## Pb2HfNbO6 [P4/mmm], at 9 GPa
r2SCAN results
total DOS at the Fermi energy: 0.400 states/eV per atom

## FePdPtNi [Pmmm]
EAM (force field) results
frequency of the lowest Γ-point optical mode (negative values denote imaginary frequencies): 117.5 cm^-1

## AgLiS [Cmcm], +2% biaxial strain in the (010) plane, other dimensions held
LDA results
avg. NN distance r_NN: 2.374 Å
shortest bond length from Li to its first coordination sphere: 2.421 Å
distance from Li to its farthest first-shell neighbor: 2.428 Å

## tetragonal Pb₂FeNbO₆ [P4/mmm], -0.75% biaxial strain parallel to (100)
PBEsol results
calculated band gap: 0.00 eV
measured: unstrained PbFe0.5Nb0.5O3 (perovskite, Cm): band gap 2.67 eV (ceramic)